According to HSE06, the gold germanide Au3Ge (Pm-3m) has a DOS within ~0.2 eV of E_F of 0.273 states/eV per atom.

According to PBEsol, YB2C2 (I4/mcm) has a DOS within ~0.2 eV of E_F of 0.171 states/eV per atom, a polycrystalline shear modulus in the Voigt-Reuss-Hill approximation of 123.5 GPa, a Young's modulus (Voigt–Reuss–Hill average) of 303.0 GPa, an elastic constant C11 of 525.5 GPa, an elastic constant C12 of 221.3 GPa and an elastic constant C13 of 42.09 GPa. In experiments on YB2C2 (P4/mbm), the shear modulus is 87 GPa (polycrystal) and the Young's modulus is 207 GPa (polycrystal).

At the PBEsol level, Ti2SeS (Imma) shows a DOS within ~0.2 eV of E_F of 0.729 states/eV per atom.

According to r²SCAN, MoTa2W3 (P4/mmm) has a DOS within ~0.2 eV of E_F of 0.417 states/eV per atom, an orientationally averaged unscreened plasma frequency of 6.972 eV, an intraband plasma energy for polarisation parallel to the basal plane of 7.203 eV, a ħω_p,c of 6.485 eV, a mean ρ_0 × λ over crystal directions of 9.143 10⁻¹⁶ Ω m² and an in-plane ρλ product of 8.575 10⁻¹⁶ Ω m².

According to rVV10, intermetallic Ta2VRh (P4/mmm) has a DOS within ~0.2 eV of E_F of 0.905 states/eV per atom and an average v_F of 3.255 10⁵ m/s.

According to HSE06, intermetallic BaAgGa6 (P4/mmm) has a DOS within ~0.2 eV of E_F of 0.271 states/eV per atom.

At the PBEsol level, TaIr4Al5 (P4/mmm) shows a DOS within ~0.2 eV of E_F of 0.242 states/eV per atom, a polycrystalline shear modulus in the Voigt-Reuss-Hill approximation of 119.9 GPa, a Young's modulus (Voigt–Reuss–Hill average) of 304.9 GPa, an elastic constant C11 of 398.4 GPa, an elastic constant C12 of 132.8 GPa and an elastic constant C13 of 159.0 GPa.

According to r2SCAN+SOC, the titanium gold boride TiAuB (Cmcm) (in the unit cell of TiCuB) has a DOS within ~0.2 eV of E_F of 0.287 states/eV per atom.

According to r2SCAN+rVV10, the barium copper oxide Ba2CuO3 (Immm) (uniaxial [001] strain of -0.5%) has a DOS within ~0.2 eV of E_F of 0.112 states/eV per atom, a strain energy of 0.188 meV per atom and a uniaxial stress σ (positive in tension) of -0.713 GPa.

According to PBEsol, the strontium rhodium silicide SrRhSi6 (P4/mmm) (in the unit cell of SrRhAl6) (remark: doubtful: a control may not isolate what it is meant to, or may not be quite as described) has a DOS within ~0.2 eV of E_F of 0.329 states/eV per atom.

According to r²SCAN, the yttrium tin selenide Y2SnSe (R-3m) has a DOS within ~0.2 eV of E_F of 0.266 states/eV per atom, an average v_F of 5.050 10⁵ m/s, a polycrystalline shear modulus in the Voigt-Reuss-Hill approximation of 33.92 GPa, a Young's modulus (Voigt–Reuss–Hill average) of 85.92 GPa, an elastic constant C11 of 94.37 GPa and an elastic constant C12 of 39.63 GPa.

According to PBEsol, the palladium boride Pd2B (Pnnm) (uniaxial [001] strain of +2%) has a DOS within ~0.2 eV of E_F of 0.275 states/eV per atom, a strain energy of 2.382 meV per atom and a uniaxial stress σ (positive in tension) of 3.125 GPa.

According to r²SCAN, AlGa2PBi2 (I-4m2) has a DOS within ~0.2 eV of E_F of 0.018 states/eV per atom.

At the HSE06 level, intermetallic Ag4Zn2Ga (Cmmm) shows a DOS within ~0.2 eV of E_F of 0.220 states/eV per atom.

At the optB88-vdW level, the lutetium gold germanide LuAuGe (P6_3mc) shows a DOS within ~0.2 eV of E_F of 0.188 states/eV per atom.

According to LDA (VWN), infinite-layer LaNiO2 (-2% equibiaxial strain in (100)) has a DOS within ~0.2 eV of E_F of 0.309 states/eV per atom, an average v_F of 4.872 10⁵ m/s and a maximum atom-resolved spin moment of 0.000 μ_B.